AuCoS2 in P63/mmc by B3PW91 → calculated E_g 1.5 eV
Cu2GaAlO4 in P-3m1, ε_biax = -0.8% in the (0001) plane by DFT-PBEsol → calculated E_g 1.4 eV; vs experiment: unstrained CuAl0.5Ga0.5O2 (alloy, R-3m): band gap 2.84 eV (optical absorption)